Task: estimate the DFT-HSE06 result for GeOs$_2$AsS$_2$ [Cm, No. 8].
Answer: calculated bandgap 1.07 eV

Experiment gives BaZnF4 (Cmc21) a volume of 14.79 Å³/atom (10 K, diffraction).
Task: estimate the DFT-r2SCAN result for BaZnF$_4$ [I4$_1$/a, No. 88].
Answer: average volume per atom 16.6 A^3/atom

Task: estimate the DFT-HSE06 result for Si$_2$H$_2$S [Cmcm, No. 63].
Answer: calculated minimum vertical gap between the valence and conduction bands 1.96 eV

Task: estimate the DFT-r2SCAN result for LuYPtAg [F$\bar{4}$3m, No. 216].
Answer: average volume per atom 21.4 A^3/atom

Task: estimate the r²SCAN, for the best-conducting or the mean polarisation result for CaPd$_2$Zn$_2$ [I4/mmm, No. 139].
Answer: lowest plasmon energy ħω_p (highest-conductivity or averaged polarization) 6.91 eV

In experiments on W0.5Mo0.5Se2 (monolayer, P63/mmc), the optical gap is 1.57 eV (monolayer, 300 K, photoluminescence).
Task: estimate the DFT-HSE06 result for ordered W$_{0.5}$Mo$_{0.5}$Se$_2$ [Pmma, No. 51].
Answer: calculated bandgap 1.61 eV

Task: estimate the DFT-r2SCAN result for TaTc$_6$Ga [I4/mmm, No. 139].
Answer: D$_{calc}$ 11.87 g cm⁻³, energy relative to competing phases 169 meV atom⁻¹, atomization energy per atom 6.11 eV atom⁻¹ and electronic density of states at the Fermi level N(E$_F$) 0.85 per eV per atom

Task: estimate the DFT-r2SCAN result for LiDyTi$_2$O$_6$ [Pmn2$_1$, No. 31].
Answer: average volume per atom 10.7 A^3/atom